With GGA-PBEsol, we obtain for MoNbHf2N4 [P-6m2] (under biaxial strain of +1% in the (0001) plane) a density of states within about 0.2 eV of the Fermi level of 0.446 states/eV per atom, an energy relative to the unstrained cell of 3.912 meV/atom and a mean in-plane stress, positive in tension of 5.841 GPa.

Calculations on NbMo [Cmmm] with LDA yield a density of states within about 0.2 eV of the Fermi level of 0.587 states/eV per atom and a mean Fermi velocity of 8.052 10⁵ m/s.

Calculations on MnTiPb2O6 [P4/mmm] (under biaxial strain of +2% in the (001) plane) with PBE+U yield a calculated band gap of 0.0 eV.

Calculations on a 2D sheet of SnZnCl6 (with the lattice vectors of ZnGeCl6) with r²SCAN (remark: doubtful) yield a hole mass (harmonic mean over directions) of 2.014 m_e.

Experimentally, unstrained SiO2 (P3221) has a volume of 12.54 Å³/atom (diffraction). With PBE+D4, we obtain for quartz (SiO2) [P3221] (under biaxial strain of -0.5% in the (0001) plane) a volume of 13 Å³/atom.

With r²SCAN, we obtain for Ti2AgCu3 [P3m1] a lattice constant a of 2.731 Å, a lattice constant c of 13.34 Å, a density of 7.597 g/cm³ and a mean distance to the nearest neighbour of 2.655 Å.

Calculations on VTa3O10 [Amm2] with GGA-PBEsol (remark: without LO-TO splitting) yield a top optical phonon of 1015 cm-1.

With PET-OMat-S (machine-learned potential), we obtain for laffittite (HgAgAsS3) (under biaxial strain of +1% in the (001) plane) an energy relative to the unstrained cell of 0.934 meV/atom and a mean in-plane stress, positive in tension of 0.625 GPa.